Computed values

Within PBE+D3, AlAs (under uniaxial strain of +1.6% in the [001] direction) (remark: without LO-TO splitting) is found to have a top zone-centre optical mode of 350 cm^-1. When unstrained AlAs (zinc blende, F-43m) is measured, the highest zone-centre phonon is 363 cm⁻¹ (Raman).

rhombohedral KYS2 in R-3m (at 6 gigapascals) was studied in HSE06@PBE, where its calculated energy gap equals 3.07 eV. In experiments on KYS2 (R-3m), the band gap is 4.01 eV (doped, band edge in photoluminescence excitation).

Within DFT-r2SCAN, tetragonal Ir2RhPt in I4/mmm is found to have a calculated energy gap of 0.00 eV.

rock-salt CaS in Fm-3m (+1.5% biaxial strain in the (001) plane) was studied in GW (G₀W₀@PBE), where its calculated minimum direct band gap equals 4.993 eV. Measurements on unstrained CaS (Fm-3m) find a smallest direct gap of 5.34 eV.

tetragonal GaAl3N4 in I-42m was studied in WC (remark: doubtful), where its conduction-band effective mass equals 0.38 m_0.

Within DFT-PBEsol, hexagonal YGa2 in P6/mmm (constrained to the YSi2 lattice) is found to have an average distance from each atom to its closest neighbor of 2.584 Å and an average Ga-site bond length (3 nearest neighbors) of 2.351 Å.

Within PET-OMAD-S (machine-learned potential), defect chalcopyrite HgGa2Te4 is found to have a formation energy per atom of -0.26 eV per atom.

trigonal NbVSi in P3m1 was studied in DFT-PBEsol, where its c44 equals 64.12 GPa, its polarization-averaged intraband plasma energy equals 5.141 eV, its bare in-plane plasma frequency ωp,ab equals 5.230 eV, its ωp ∥ c equals 4.958 eV, its ⟨ρλ⟩ (orientational average) equals 10.17 10⁻¹⁶ Ω m² and its bulk resistivity × MFP, basal plane equals 9.755 10⁻¹⁶ Ω m².